Simulation summary

formula  symmetry  case  theory  remark  result  observed
MgCdZn₃S₅  R3m  -2% uniaxial strain along [1-100]  DFT (r2SCAN)  -  theoretical minimum vertical band gap 2.143 eV  -
Al₃PSb₂  I4̄m2  +0.5% biaxial strain in the (110) plane  hybrid DFT (HSE06)  -  theoretical minimum vertical band gap 1.445 eV  -
Li3MoS3F3  R3  -  DD-PBE0  -  theoretical minimum vertical band gap 1.631 eV  -
Ga₃Al₂As₂Sb₃  R3m  -  SCAN+rVV10  -  theoretical minimum vertical band gap 0.438 eV  -
SnSi3  P3m1  -2% uniaxial strain along [0001]  hybrid DFT (HSE06)  -  theoretical minimum vertical band gap 0.551 eV  -
zinc-blende GaN  F-43m  at 12 GPa  HSEsol  -  theoretical minimum vertical band gap 3.537 eV  GaN (sphalerite, F-43m) at ambient pressure: band gap = 3.27 eV
ordered CdSe₀.₂Te₀.₈  R3m  -1% biaxial strain in the (0001) plane  r2SCAN0  -  theoretical minimum vertical band gap 2.106 eV; total energy per atom referenced to zero strain 1.660 meV atom⁻¹; average in-plane stress (σxx + σyy)/2 (tensile > 0) -0.802 GPa  unstrained CdSe0.2Te0.8 (alloy, F-43m): band gap = 1.43 eV (photoluminescence)
Ba₃SnO₄  I4/mmm  -  HISS  doubtful  theoretical minimum vertical band gap 0.643 eV  -
ilmenite-type zinc metatitanate  R3̄  -  evGW@r2SCAN  -  theoretical minimum vertical band gap 6.186 eV  band gap = 3.06 eV
Cu₂SiSe₃  Imm2  -  HISS  doubtful  theoretical minimum vertical band gap 1.048 eV  -
two-layer pseudowollastonite (monocalcium silicate)  C2/c  +1% biaxial strain in the (001) plane  GW (G₀W₀@r2SCAN)  -  theoretical minimum vertical band gap 7.449 eV  -
Ag₂MgGeSe₂Te₂  C2  -  DFT (LDA)  -  theoretical minimum vertical band gap 0.153 eV  -
Ga₂AlBSb₄  P4̄2m  -  MS2  -  theoretical minimum vertical band gap 0.502 eV  -
Cd3SnSeTe3  R3m  on the lattice of Cd3ZnSeTe3  r2SCAN+D3(BJ)  -  theoretical minimum vertical band gap 1.096 eV  -
GaAl₂BSb₄  Amm2  -  hybrid DFT (HSE06)  -  theoretical minimum vertical band gap 0.341 eV  -
Y₂TeSeF₂  C2/m  +0.5% biaxial strain in the (010) plane  DFT (r2SCAN)  -  theoretical minimum vertical band gap 1.257 eV  -